## GdYPt2Sb2 in R3m
HSE results
computed Eg: 0.82 eV

## In3GaN4 in P-43m, +1.2% biaxial strain in the (110) plane
mBJ results
computed Eg: 0.92 eV

## Sr2GaSbO6 in P4/mcc
mBJ results
computed Eg: 2.64 eV
experiment: Sr2GaSbO6 (B-site ordered tetragonal double perovskite, I4/m): band gap 3.83 eV (powder, 300 K, diffuse reflectance)

## ZnSiAs2 in P4/mmm
DFT-LDA results
computed Eg: 0.00 eV
experiment: ZnSiAs2 (chalcopyrite, I-42d): band gap 1.74 eV (300 K)

## Co2GeSi in P4/mmm
AM05 results
computed Eg: 0.00 eV

## Ru4Pd in P-3m1
GGA-PBE results
computed Eg: 0.00 eV

## GeYSbSe4, sheet, on the lattice of GeBiSbSe4
GGA-PBE results
computed Eg: 1.23 eV

## AuCu3O2 in R-3m
GW (G0W0 from PBE) results
computed Eg: 0.85 eV

## Cd3SSe2 in Cm
vdW-DF-C09 results
computed Eg: 0.69 eV

## orthorhombic CaCl2 in Pnnm
GW (G0W0 from PBE) results
computed Eg: 8.65 eV
experiment: band gap 10.5 eV (single crystal, XPS and quantum yield)

## Cd4Mg2S5Te in P3m1
GGA-PBE results
computed Eg: 0.36 eV

## In4Al2As3Sb3 in P3m1, -0.8% uniaxial strain along [11-20]
revPBE+D3(BJ) results
computed Eg: 0.00 eV

## wurtzite InSb
HSE results
computed Eg: 0.31 eV
experiment: InSb (F-43m): band gap 0.17 eV (298 K)

## InGaN2 in P3m1, at 2 GPa
GW (G0W0 from PBE) results
computed Eg: 0.86 eV
experiment: In0.5Ga0.5N (alloy, wurtzite, P63mc): band gap 1.75 eV (film, 295 K, optical absorption)

## Si2GeN4 in P2_1/m, +2% uniaxial strain along [010]
r²SCAN results
computed Eg: 4.05 eV

## CuGaW2O8 in P2, -3.6% uniaxial strain along [001]
WC results
computed Eg: 0.67 eV

## rhombohedral BaTiO3 in R3m, -1% uniaxial strain along [0001]
PBEsol0 results
computed Eg: 4.70 eV
experiment: unstrained BaTiO3 (tetragonal, P4mm): band gap 3.3 eV

## HfSi in P6_3/mmc
LAK results
computed Eg: 0.00 eV

## Sc2InN3 in P4/mmm, +4.5% uniaxial strain along [001]
HSEsol results
remark: doubtful: the step to a band edge, which was taken from another method's bands, may not hold here
computed Eg: 1.18 eV

## LiCd3 in Pm-3m
GGA-PBEsol results
computed Eg: 0.00 eV

## Sn2SSe in Pmn2_1, at 6 GPa
r2SCANh results
computed Eg: 0.99 eV

## PtAu in P4/mmm, +1% biaxial strain in the (110) plane
GGA-PBEsol results
computed Eg: 0.00 eV
experiment: unstrained Au0.5Pt0.5 (alloy): band gap 0 eV (metallic, no gap)

## HfVCN in R3m
GGA-PBEsol results
computed Eg: 0.00 eV

## spinel CdIn2Se4 in Fd-3m, +2.4% uniaxial strain along [111]
SCAN results
computed Eg: 0.34 eV
experiment: unstrained CdIn2Se4 (P-42m): band gap 1.55 eV (photocurrent spectral response in a photoelectrochemical cell)

## TaW2Mo3 in Pm
GGA-PBEsol results
computed Eg: 0.00 eV

## WMoS4, sheet
HSE results
computed Eg: 2.24 eV

## Ni6GeSi in P4/mmm, -3% biaxial strain in the (001) plane, other dimensions held
optB88-vdW results
computed Eg: 0.00 eV

## GeSi5C6 in P3m1
HSE06@PBE results
computed Eg: 2.62 eV

## ZrSnCl8 in P2
PBE0 results
computed Eg: 4.40 eV

## Co4NiSi10 in I4/mmm
r²SCAN results
computed Eg: 0.00 eV

## ZrS2, sheet, +1.5% biaxial strain in its plane
GGA-PBEsol results
computed Eg: 1.21 eV

## In4Te2SeS in P3m1, -1% biaxial strain in the (0001) plane
HSE results
computed Eg: 0.72 eV